Simulation summary

We ran PET-OMat-S (machine-learned potential) on In4AlSb2As3 [C2, #5] and found that its formation energy per atom is -0.20 eV per atom. When a (100)-oriented surface of α-RbAlF4 [P4/mbm, #127] (slab thickness = 5.2 Å) is calculated with GGA-PBE, the electron affinity χ is 1.64 eV. We ran GGA-PBE on a (100)-oriented surface of Sr2CoReO6 [I4/m, #87] (slab thickness = 5.6 Å) (remark: not the ground state) and found that its work function Φ is 3.69 eV. We ran RPBE on Ag2GeS3 [Cmc21, #36] and found that its computed Eg (direct) is 0.594 eV. As measured, it has a smallest direct gap of 2.13 eV (powder, UV-vis diffuse reflectance). We ran GGA-PBEsol on Sn5SiGe6 [P3m1] and found that its lattice constant a is 4.224 Å and its lattice parameter c is 21.17 Å. We ran MACE-MPA-0 (machine-learned potential) on Sn-site As (As_{Sn}) in SnSi3 [P-4m2, #115] (site fraction 1/8) and found that its energy of substitution is -0.19 eV. We ran r²SCAN on Ta2NbN3 [P3, #143] and found that its DOS within ~0.4 eV of EF is 0.097 states/eV per atom. When a neutral Y-on-Ba antisite in Ba2YNbO6 [Fm-3m] (30-atom cell, from the pure elements) is calculated with TPSS (remark: doubtful: it includes the strain energy of another functional's geometry), the formation energy is 2.08 eV. We ran GGA-PBE on CdZn4Te5 [Cm, #8] and found that its computed maximum bandgap in the neighbourhood of the Fermi energy is 1.024 eV and its computed occupied-unoccupied gap is 1.024 eV. When a thin (111)-oriented layer of Ag3Au (about 9 Å thick, with tin in place of the outermost gold) is calculated with GGA-PBEsol, the work function Φ is 4.39 eV. When cubic Laves phase ZrNi2 is calculated with GGA-PBE, the DOS within ~0.4 eV of EF is 1.012 states/eV per atom. When a thin (0001)-oriented layer of HfSn2 (about 13 Å thick, with lead in place of the outermost tin) is calculated with r²SCAN, the DOS within ~0.2 eV of EF is 0.615 states/eV per atom. We ran GGA-PBEsol on TiRuV4W2O20 [Pm, #6] (remark: doubtful: it includes the strain energy of another functional's geometry) and found that its mixing enthalpy with respect to Pmn21 RuV2WO10 and Pmn21 TiV2WO10 is -1.340 meV atom⁻¹. We ran PET-OMAD-S (machine-learned potential) on Na8MgIn3Pb4 [P-6m2, #187] and found that its Debye characteristic temperature from elastic data is 141.9 K. We ran PBE+D4 on the (100) surface of CsSrBr3 [Pnma] (8.4 Å film) and found that its computed energy band gap is 4.20 eV. We ran PET-OMAD-S (machine-learned potential) on Si-site Sb (Sb_{Si}) (site 3 of 3) in Pt4GeSi3 [Pm, #6] (site fraction 1/12) and found that its energy of substitution is 1.16 eV.